DFT results

Formula & Symmetry & Case & Functional & Remark & Result & lab value \\
\hline
LiScNCl & R3m & - & DFT (PBEsol) & - & elastic constant C44 20.63 GPa; Poisson's ratio (Hill average) 0.266; longitudinal speed of sound in a polycrystal 6.409 km/s; transverse speed of sound in a polycrystal 3.619 km/s; elastic Debye temperature 499.9 K & - \\
SnGeSi2O8 & Pm & neutral O vacancy (site 7 of 8), 48-atom cell, from the pure elements & SevenNet-0 (machine-learned potential) & - & formation energy 3.5 eV & - \\
AuSn2 & Pbca & neutral Sn-on-Au antisite, 24-atom cell, Sn-rich & MACE-MPA-0 (machine-learned potential) & - & formation energy 0.4 eV & - \\
TiSn$_2$Se$_6$ & #148 & neutral Se vacancy, 36-atom supercell, elemental reference states & optB88-vdW & doubtful: it includes the strain energy of another functional's geometry & formation energy 0.5 eV & - \\
ordered Cd$_{0.125}$Hg$_{0.625}$Zn$_{0.25}$S$_{0.5}$Se$_{0.5}$ & #38 & - & DFT (PBEsol) & - & formation energy -0.4 eV per atom & - \\
SnRuSr2O6 & I4/m & gallium substituting for ruthenium (Ga_Ru), sublattice concentration 1/4 & DFT (PBEsol) & doubtful & density of states within about 0.4 eV of the Fermi level 0.236 states/eV per atom; spin polarisation near the Fermi level -81.78 % & - \\
R8 elemental silicon & #148 & (10-10) facet, H-passivated thin film, t = 8.9 Å & DFT-LDA & - & electron affinity 4.1 eV & - \\
Ta$_2$Nb$_2$CN$_3$ & #12 & (010) facet, 6.0 Å thick film & DFT (PBEsol) & - & mean distance to the nearest neighbour 2.066 Å; distance between the film's outermost nuclei 4.642 Å; shortest distance between two atoms 1.994 Å & - \\
TiSiC2 & P63mc & Sb substituting for Ti, 12.5% Sb & DFT (PBEsol) & - & lattice constant a 3.215 Å; lattice constant c 10.52 Å; mean distance from the doped site to its 4 nearest neighbours 2.085 Å; change in volume per atom 1.829 % & - \\
simple cubic Ge & Pm-3m & neutral Ge vacancy, 32-atom cell & GFN1-xTB (tight binding) & - & density of states within about 0.4 eV of the Fermi level 0.480 states/eV per atom & - \\
BiSbSTe$_2$ & #160 & 2D form, 1L nanosheet & MACE-MPA-0+D3(BJ) (machine-learned potential) & - & cleavage energy 0.4 J/m² & - \\
RuNiGe$_2$ & #4 & (100) facet, 9.5 Å thick film & DFT (PBE) & - & density of states at the Fermi level 0.599 states/eV per atom & - \\
ordered PbS$_{0.5}$Se$_{0.5}$ & #129 & (100) facet, 4.2 Å thick film & DFT (PBEsol) & - & calculated band gap 1.6 eV & bulk PbS0.5Se0.5 (alloy, Fm-3m): band gap = 0.33 eV (300 K) \\
HfTa$_2$C$_3$ & #63 & - & PET-OMat-S (machine-learned potential) & without LO-TO splitting & highest zone-center phonon frequency 628 cm⁻¹ & - \\
calcium subnitride (Ca$_2$N) & #166 & (11-20) facet, 9.0 Å thick film & PBE+D3(BJ) & - & work function 2.3 eV & Ca2N (R-3m): work function = 3.5 eV (photoemission) \\
chromium silicon tritelluride (CrSiTe$_3$) & #148 & substitutional Al on the Si site, site fraction 1/6 & r2SCAN meta-GGA & doubtful: it includes the strain energy of another functional's geometry & substitution energy 0.3 eV & - \\
ilmenite-type LN & - & substitutional Mg on the Li site, site fraction 1/8 & DFT (PBE) & - & net spin moment of the cell 0.999 μB; largest spin moment on one atom 0.122 μB & - \\
rutile vanadium(IV) oxide & #136 & (100) facet, 11.3 Å thick film & revPBE & - & density of states within about 0.2 eV of the Fermi level 0.650 states/eV per atom & - \\
titanium monosilicide (TiSi) & #65 & neutral Ti vacancy, Si-rich chemical potentials, 32 atoms per supercell, biaxial ε$_∥$ = +0.8% in (010) & PET-OMat-S (machine-learned potential) & - & formation energy 0.4 eV & - \\
MnFe$_2$Ni$_3$ & #10 & - & DFT-LDA & - & net magnetic moment 1.6 μB per atom & - \\
InScNP & R3m & (11-20) surface, 7.5 Å film & DFT (PBE) & doubtful: it includes the strain energy of another functional's geometry & surface energy 0.5 J/m² & - \\
TaSbNbAsO$_{10}$ & #38 & - & DFT (PBE) & - & calculated band gap 2.4 eV & - \\
WSeTe & - & neutral Te vacancy in a sheet, 36-atom cell & r2SCAN meta-GGA & doubtful & electron affinity 4.3 eV & - \\
face-centered cubic gold & - & (001) facet, 6.2 Å thick film & r2SCAN meta-GGA & - & work function 5.1 eV & work function = 5.47 eV (fcc, single crystal, (001) face) \\
ordered Hf$_{0.75}$Zr$_{0.25}$N & #123 & neutral Zr on the Hf site (site 2 of 2), 32-site supercell & AM05 & - & density of states within about 0.4 eV of the Fermi level 0.307 states/eV per atom & - \\
ordered Na$_2$AgSb$_{0.5}$As$_{0.5}$ & #38 & - & DFT (PBE) & - & bulk modulus 26 GPa & - \\
epsilon-Au$_3$In & - & (100) facet, 7.0 Å thick film & PET-OMat-S (machine-learned potential) & - & surface energy 0.5 J/m² & - \\
Sc2VN3 & P-3m1 & (10-10) surface, 8.0 Å film & DFT (PBE) & - & density of states within about 0.2 eV of the Fermi level 0.460 states/eV per atom & - \\
Cu3Au-type VPt$_3$ & - & - & DFT (PBE) & - & net magnetic moment 0.3 μB per atom & saturation moment per atom = 0.025 μB (4.2 K, high-field magnetization to 150 kOe) \\
CsCl-type TaW & - & - & PET-MAD-S 1.6 (machine-learned potential) & - & volume 17 Å³ per atom & - \\
MoVS$_4$ & #164 & substitutional Br on the S site (site 4 of 4), 12.5% Br substitution & r2SCAN+D3(BJ) & - & density of states within about 0.4 eV of the Fermi level 0.325 states/eV per atom; spin polarisation near the Fermi level -22.27 %; net spin moment of the cell 1.876 μB; largest spin moment on one atom 0.845 μB & - \\
KCu$_3$S$_2$ & #12 & - & PET-MAD-S 1.6 (machine-learned potential) & - & volume 18 Å³ per atom & volume = 18.23 Å³/atom (diffraction) \\